DFT (PBEsol) gives AlGa2InO6 (space group R3) a bulk modulus of 202 GPa.
PET-MAD-S 1.6 (machine-learned potential) gives HfMoW2Si5 (space group Cm) a bulk modulus of 195 GPa.
PET-MAD-S 1.6 (machine-learned potential) gives CrTiNa2O6 (space group P4/mmm) a bulk modulus of 178 GPa.
SevenNet-l3i5 (machine-learned potential) gives AuFeV6 (space group Pm-3) a bulk modulus of 176 GPa.
PET-OMat-S (machine-learned potential) gives Co6FeMn (space group P4/mmm) a bulk modulus of 98 GPa.
Measurements on As (R-3m) find a bulk modulus of 63.1 GPa (298 K). PBE+D3(BJ) gives gray As (space group R-3m) a bulk modulus of 57 GPa.
EAM (force field) predicts that Pd2Co5Fe (space group P3m1) has a bulk modulus of 172 GPa.
r2SCAN meta-GGA predicts that Pt3Ge (space group Pm-3m) (on the lattice of Pt3Sn) has a bulk modulus of 154 GPa.
PET-OMat-S (machine-learned potential) predicts that Pb2Mo (space group P6222) has a bulk modulus of 92 GPa.
MACE-MPA-0 (machine-learned potential) predicts that PbCo3MnGe3 (space group R3) has a bulk modulus of 101 GPa.
DFT-LDA predicts that Ba2CsPCl2 (space group P-6m2) has a bulk modulus of 30 GPa.
PET-MAD-S 1.6 (machine-learned potential) gives ZrWSiGe (space group Pmm2) (remark: doubtful: it relaxed to a cell whose proportions differ from the given one's by over 8%) a bulk modulus of 154 GPa.
PET-OMAD-S (machine-learned potential) predicts that Al4NP2Sb (space group P-4m2) has a bulk modulus of 89 GPa.
As measured, Ag (Fm-3m) has a bulk modulus of 103.6 GPa (fcc, 298 K). DFT (PBE) gives Ag (space group Fm-3m) a bulk modulus of 91 GPa.
SevenNet-0 (machine-learned potential) predicts that NiPtCoMn (space group Pmmm) has a bulk modulus of 104 GPa.
r2SCAN meta-GGA gives VAgO3 (space group Fd-3m) a bulk modulus of 164 GPa.
DFT (PBEsol) predicts that Zn2SSe (space group R3m) has a bulk modulus of 71 GPa.
Measurements on VN (Fm-3m) find a bulk modulus of 268 GPa (single crystal, film, Voigt-Reuss-Hill average of measured single-crystal elastic constants). PET-OMat-S (machine-learned potential) predicts that rock-salt VN (space group Fm-3m) has a bulk modulus of 283 GPa.
Stillinger-Weber (force field) gives Hg2CdSeTe2 (space group P3m1) a bulk modulus of 46 GPa.
Experimentally, Ir (Fm-3m) has a bulk modulus of 371 GPa (polycrystal, 298 K). DFT (PBE) gives fcc Ir (space group Fm-3m) a bulk modulus of 350 GPa.
Measurements on TiCaO3 (orthorhombic perovskite, Pnma) find a bulk modulus of 181 GPa (300 K, high-pressure XRD equation of state). PET-OMat-S (machine-learned potential) predicts that cubic TiCaO3 (space group Pm-3m) has a bulk modulus of 173 GPa.
PET-OMat-S+D3(BJ) (machine-learned potential) predicts that ZrHf3S5Se3 (space group Cm) has a bulk modulus of 39 GPa.
DFT (PBE) gives TiSiO4 (space group F-43m) a bulk modulus of 112 GPa.
PET-OMat-S (machine-learned potential) predicts that In4P2AsSb (space group I-42m) has a bulk modulus of 48 GPa.
PET-OMat-S (machine-learned potential) gives Pt3Cu6TaTi2 (space group Pmm2) a bulk modulus of 162 GPa.
Measurements on Ni (Fm-3m) find a bulk modulus of 180 GPa (fcc, approximate value). revPBE predicts that fcc Ni has a bulk modulus of 188 GPa.
GFN1-xTB (tight binding) predicts that B3SbN2As2 (space group P3m1) has a bulk modulus of 133 GPa.
MACE-MPA-0 (machine-learned potential) predicts that Co2Pt3Ni3 (space group Pmmm) has a bulk modulus of 222 GPa.
PET-OMAD-S (machine-learned potential) predicts that fluorite-type Ga2Pt (fixed PtAl2 cell) has a bulk modulus of 135 GPa.
SevenNet-0 (machine-learned potential) predicts that Zr4HfS10 (space group I4/m) has a bulk modulus of 129 GPa.
As measured, SnTiO3 (R-3) has a bulk modulus of 23 GPa (synchrotron powder diffraction in a diamond anvil cell to 19 GPa). DFT-LDA gives cubic SnTiO3 (space group Pm-3m) a bulk modulus of 205 GPa.
MEAM (force field) predicts that NiFe5 (space group C2/m) has a bulk modulus of 172 GPa.